Calculated properties

Q: What does r2SCAN give for m-NbLaO4 (+2% biaxial strain in (010), no Poisson relaxation) (remark: without LO-TO splitting)?
A: The top zone-centre optical mode is 792 1/cm.
When unstrained NbLaO4 (monoclinic fergusonite, C2/c) is measured, the highest zone-centre phonon is 803.4 cm⁻¹ (powder, 300 K, Raman spectroscopy).

Task: estimate the r2SCAN result for AlMg2B6 (R-3m, No. 166).
Answer: B0 172 GPa

Task: estimate the HSE06 result for SnLi2O3 (Cmmm, No. 65) (under uniaxial strain of +1.2% in the [100] direction) (remark: without LO-TO splitting).
Answer: top zone-centre optical mode 643 1/cm

Task: estimate the PBEsol result for MnCoCaGe2 (I-4m2, No. 119) (+1% equibiaxial strain in (001)).
Answer: lattice constant a 3.966 Å, c lattice constant 10.40 Å, theoretical density 6.077 g/cm^3, mean nearest-neighbour distance 2.511 Å, d_min(Co–first shell) 2.365 Å and largest Co–ligand distance in the first coordination shell 2.365 Å